Computed values

We ran HSE06 on PtPdAgIn (Pmmm) and found that its electronic DOS in a window of about ±0.2 eV centered on the Fermi energy is 0.188 states/eV per atom.
When Ta2CoIrSi2 (P-4m2) is calculated with PBEsol (remark: doubtful), the electron effective mass m* is 0.25 mₑ.
We ran rVV10 on C14H30Cl2N4O8 (P1) (at 1 GPa) and found that its cell volume per atom is 7.9 Å^3/atom. In experiments on C14H30Cl2N4O8 (P1) at ambient pressure, the volume is 8.63 Å³/atom (293 K, diffraction).
When Nb2Ge (I4/mcm) is calculated with r2SCAN, the cell volume per atom is 17.0 Å^3/atom.
We ran MACE-MPA-0 (machine-learned potential) on TaMoTiC3 (P3m1) (-2% uniaxial strain along [0001]) and found that its total energy per atom referenced to zero strain is 5.713 meV/atom and its uniaxial stress (tension positive) is -8.599 GPa.
We ran r2SCAN on SnSi4C (Imm2) (-3.6% biaxial strain in the (001) plane, other dimensions held) and found that its electronic DOS in a window of about ±0.2 eV centered on the Fermi energy is 0.190 states/eV per atom, its total energy per atom referenced to zero strain is 36.97 meV/atom and its half-trace of the in-plane stress tensor (compression negative) is -9.215 GPa.
We ran MACE-MPA-0 (machine-learned potential) on Al3S2 (R-3m) (on the lattice of Al3Se2) and found that its elastic stiffness constant C11 is 53.71 GPa, its elastic stiffness constant C12 is 22.92 GPa, its elastic stiffness constant C13 is 30.98 GPa, its elastic stiffness constant C33 is 32.61 GPa and its elastic stiffness constant C44 is 3.99 GPa.
When CuLu3GeS7 (P63) (at 10 GPa) is calculated with HSE06, the calculated minimum direct band gap is 2.755 eV.
We ran GW (G0W0@HSE06) on wurtzite zinc selenide (P63mc) (-1.5% uniaxial strain along [1-100]) and found that its calculated minimum direct band gap is 2.844 eV. As measured, unstrained ZnSe (wurtzite, P63mc) has a band gap of 2.8 eV (0 K, direct).
We ran MS-B86bl on Fe3N2 (I4/mmm) (spins alternating (100) planes) and found that its calculated VBM–CBM gap is 0.00 eV.
When Pt4UB (P6/mmm) is calculated with r2SCAN (remark: doubtful: the cells may be in different spin or electronic states, so their differences needn't come from the stated change), the magnetic moment per atom is 0.40 μB per atom.
We ran PBEsol on InCo2 (C2/m) and found that its electronic DOS in a window of about ±0.2 eV centered on the Fermi energy is 1.085 states/eV per atom, its spin polarization near the Fermi level is -58.05 % and its largest local magnetic moment (spin contribution) is 1.581 μB.
We ran N12-SX on GaAl4B3N8 (P3m1) and found that its calculated VBM–CBM gap is 2.08 eV.
We ran PBEsol on NiPtFeMn (Pmmm) and found that its cell parameter a is 3.639 angstrom, its b lattice parameter is 3.662 angstrom, its lattice parameter c is 3.679 angstrom, its crystal density is 12.35 g/cc, its mean nearest-neighbour distance is 2.581 angstrom and its d_min(Pt–first shell) is 2.581 angstrom.
We ran r2SCAN on Ba4RhAg3 (R-3m) and found that its E_f is -0.21 eV atom⁻¹.
When WNbSi3C5 (P3m1) is calculated with vdW-DF-C09 (remark: doubtful: it includes the strain energy of another functional's geometry), the E_f is 0.06 eV atom⁻¹.
When MgCaSr2Cl8 (Cmmm) is calculated with LDA, the calculated VBM–CBM gap is 4.50 eV.
We ran SOGGA on Ni7Si (Fm-3m) (+2.4% uniaxial strain along [111]) and found that its electronic DOS in a window of about ±0.2 eV centered on the Fermi energy is 1.302 states/eV per atom, its spin polarization near the Fermi level is -60.43 %, its largest local magnetic moment (spin contribution) is 0.528 μB, its total energy per atom referenced to zero strain is 6.218 meV/atom and its uniaxial stress (tension positive) is 8.188 GPa.
When Ga5CoU (P4/mmm) (+3% uniaxial strain along [001]) is calculated with PBEsol+SOC, the cell volume per atom is 16.7 Å^3/atom. Experimentally, unstrained Ga5CoU (P4/mmm) has a volume of 17.24 Å³/atom (diffraction).
When Pt3Ni3VSi2 (I-4m2) (at 6 GPa) is calculated with PBEsol, the cell volume per atom is 13.8 Å^3/atom.
We ran PET-OMat-S (machine-learned potential) on Fe5Zn2Si (Cmmm) (remark: not the ground state) and found that its Debye temperature from elastic wave velocities is 354.1 K.
We ran r2SCAN on Sn2AgCo (P-3m1) and found that its cell volume per atom is 19.6 Å^3/atom.
When Pt5LiAg2 (I4/mmm) (+3% biaxial strain in the (001) plane) is calculated with vdW-DF3-opt2, the electronic DOS in a window of about ±0.2 eV centered on the Fermi energy is 0.659 states/eV per atom.
We ran SevenNet-0 (machine-learned potential) on Co4Ni2MoNb (Cmmm) (remark: without LO-TO splitting) and found that its maximum zone-center phonon frequency (no LO-TO splitting) is 249 cm⁻¹.
When Hg3MgS2Se2 (R3m) is calculated with PET-MAD-S 1.6 (machine-learned potential) (remark: without LO-TO splitting), the maximum zone-center phonon frequency (no LO-TO splitting) is 255 cm⁻¹.
We ran LDA on Cs4RbKSb2 (P-6m2) and found that its cell volume per atom is 45.1 Å^3/atom.
We ran PBEsol+U+SOC on UYO4 (P4/mmm) (+2.4% biaxial strain in the (001) plane, other dimensions held) and found that its magnetic moment per atom is 0.12 μB per atom.
When Pb7SiC4 (P3m1) (at 8 GPa) is calculated with r2SCAN+rVV10, the cell parameter a is 3.459 angstrom, the lattice parameter c is 24.28 angstrom, the crystal density is 10.07 g/cc, the mean nearest-neighbour distance is 2.136 angstrom, the d_min(C–first shell) is 1.317 angstrom and the d_max from C to its first coordination shell is 2.242 angstrom.
When Ca3Cu2O4Cl2 (I4/mmm) (-1% biaxial strain in the (100) plane) is calculated with LDA, the electronic DOS in a window of about ±0.4 eV centered on the Fermi energy is 0.147 states/eV per atom.
When BaHTeI (P63mc) is calculated with LAK, the cell volume per atom is 39.7 Å^3/atom.
When Ag3RhSc4 (P4/mmm) is calculated with r2SCAN, the crystal density is 6.614 g/cc, the mean nearest-neighbour distance is 2.892 angstrom, the cell parameter a is 3.329 angstrom, the lattice parameter c is 13.73 angstrom and the mean Rh-site bond distance (CN = 8) is 2.819 angstrom.
We ran r2SCAN+rVV10 on C2Cl4N3P (Cmcm) (at 1.5 GPa) and found that its electron effective mass m* is 3.11 mₑ.